{"formula": "YAl₂BN₄", "sg": "#6", "xc": "PBE0", "theoretical E_gap [eV]": 3.8}
{"formula": "Mn₂AlSb (manganese aluminum antimonide)", "sg": "#4", "case": "(100) biaxial strain, ε = +1.6%", "xc": "PBE", "magnetization M [μB per atom]": 1.1}
{"formula": "SnPbBr₄ (tin lead bromide)", "sg": "#10", "case": "+5.4% [010]/[001] shear strain", "xc": "rVV10", "remark": "doubtful", "directionally averaged hole effective mass (harmonic mean) [m_e]": 0.891}
{"formula": "ferberite (ferrous tungstate)", "case": "[001] axis strained uniaxially by -1%", "experimental value": "unstrained FeWO4 (P2/c): volume = 11.13 Å³/atom (diffraction)", "xc": "PET-OMat-S (machine-learned potential)", "volume per atom [Å^3/atom]": 12}
{"formula": "Nb₃ZrCN₃", "sg": "#6", "case": "(001) biaxial strain, ε = -2.4%", "xc": "PBEsol", "lattice parameter a [Å]": 5.131, "b lattice parameter [Å]": 2.957, "unit-cell parameter c [Å]": 5.531, "calculated density [g/cm^3]": 8.388, "average distance from each atom to its closest neighbor [Å]": 2.174, "shortest Zr nearest-neighbour distance [Å]": 2.228}
{"formula": "4H-stannic sulfide", "xc": "optB86b-vdW", "electron band mass [m_e]": 0.39}
{"formula": "CdInGaTe₄ (cadmium indium gallium telluride)", "sg": "#16", "xc": "PBEsol", "remark": "doubtful", "low-frequency dielectric constant": 14}
{"formula": "Ti₂NbMoC₄ (titanium niobium molybdenum carbide)", "sg": "#160", "case": "+6.75% [0001]/[11̄00] shear strain", "xc": "PBE", "theoretical E_gap [eV]": 0.0}
{"formula": "Sn₂CS₂", "sg": "#139", "xc": "r2SCAN", "theoretical E_gap [eV]": 0.0}
{"formula": "Cs2NaBr3", "sg": "P-3m1", "xc": "PET-MAD-S 1.6 (machine-learned potential)", "ΔEf [eV atom⁻¹]": -2.0}
{"formula": "Ge₂BiIn₃S₈", "sg": "#21", "xc": "PET-OMat-S (machine-learned potential)", "volume per atom [Å^3/atom]": 23}
{"formula": "ZnCdO2", "sg": "P4/mmm", "xc": "LDA", "DOS near EF (about ±0.2 eV) [states/eV per atom]": 0.109}